Simulation summary

CrB-type calcium monosilicide, ε_[100] = -1%, uniaxial / PBEsol / bulk resistivity at room temperature 30.0 micro-ohm cm [lab value: unstrained CaSi (Cmcm): resistivity 282 μΩ cm (polycrystal, 273 K)]
InCrHf₂ (P4/mmm, No. 123) / HSE06 / cell volume per atom 19.1 Å^3/atom
Sr3ZnN2O (P4/mmm), on the lattice of Ba3ZnN2O / r2SCAN / theoretical lowest direct band-gap energy E_dir 0.958 eV
Li2TlAsO4 (I-42m) / MACE-MPA-0 (machine-learned potential) / cell volume per atom 14.1 Å^3/atom
CsNbOBrCl3 (P1), on the lattice of CsVOBrCl3 / r2SCAN / lowest optical-branch frequency at the BZ center (negative for an imaginary mode) 48.64 cm-1
PtSn₃S₄Se₂Te₂ (P1, No. 1) / r2SCAN+D3(BJ) / highest Gamma-point phonon wavenumber of the calculated cell 301.1 cm-1 / mixing energy relative to Pt₂S₂SeTe and Sn₂S₂SeTe in the Cm structure -35.62 meV atom⁻¹
Ag₄NaCl₅ (I4/mmm, No. 139), ε_[001] = -0.75%, uniaxial / HISS+SOC / theoretical lowest direct band-gap energy E_dir 4.635 eV / energy relative to the unstrained structure 0.148 meV atom⁻¹ / uniaxial stress (+ tensile, − compressive) -0.294 GPa
Zn₄CuNi₂ (I4/mmm, No. 139) / SevenNet-l3i5 (machine-learned potential) / C44 64.37 GPa / ν_H 0.405
Rb2SBr4 (I4/mmm) / PBEsol / formation energy from the elements -1.13 eV atom⁻¹
Ti₂PbO₅ (C2, No. 5) / Hartree-Fock / cell volume per atom 12.7 Å^3/atom
HgPb2Cl4 (C2/m) / r2SCAN (remark: without LO-TO splitting) / highest optical phonon frequency at Γ 195 cm-1
PdCu₂Cr (P4/mmm, No. 123) / vdW-DF-cx / cell volume per atom 13.0 Å^3/atom
AlCuRu₂ (P4mm, No. 99) / r2SCAN / formation energy from the elements -0.19 eV atom⁻¹
Ag₅Hf (P4/mmm, No. 123), under biaxial strain of +1% in the (001) plane / PBEsol / lowest optical-branch frequency at the BZ center (negative for an imaginary mode) 59.69 cm-1
KLiHgS2 (I-4m2) / PET-MAD-S 1.6 (machine-learned potential) / lowest optical-branch frequency at the BZ center (negative for an imaginary mode) 52.49 cm-1
AgBa₂LiBr₆ (R3, No. 146) / PBEsol / Voigt–Reuss–Hill shear modulus 5.09 GPa / VRH Young's modulus 13.90 GPa / C11 33.56 GPa / C12 23.45 GPa / C13 14.42 GPa
Ti₂ZrO₆ (Cm, No. 8), under 7.5 GPa / r2SCAN / theoretical lowest direct band-gap energy E_dir 3.493 eV
ZnCsAs (P6₃/mmc, No. 194) / r2SCAN (remark: doubtful) / average electron effective mass 0.09 mₑ
CdHgS2 (C2), +2.4% biaxial strain in the (010) plane, other dimensions held / HSE12 / theoretical lowest direct band-gap energy E_dir 2.019 eV
AlGa₃Sb₂As₂ (Fmm2, No. 42) / HSE06 / polycrystalline longitudinal sound velocity 4.765 km s⁻¹ / polycrystalline shear wave velocity 2.793 km s⁻¹ / Debye temperature from elastic constants 311.6 K
Hg₇S₅Te₂ (R3m, No. 160) / PBEsol / lowest optical-branch frequency at the BZ center (negative for an imaginary mode) 11.70 cm-1
MgLiAs (F-43m, No. 216) / PET-OMAD-S (machine-learned potential) (remark: without LO-TO splitting) / highest optical phonon frequency at Γ 318 cm-1
moissanite-6H (silicon carbide), +2.4% biaxial strain parallel to (0001), zero out-of-plane strain / HSE06 / theoretical E_gap 2.84 eV [lab value: unstrained SiC (6H, P63mc): band gap 3.0 eV (UV-Vis-NIR transmission)]
Zn₃Hg₂MgTe₆ (P3m1, No. 156), -3.6% strain along [0001], no Poisson relaxation / HSE06 / lowest optical-branch frequency at the BZ center (negative for an imaginary mode) 16.38 cm-1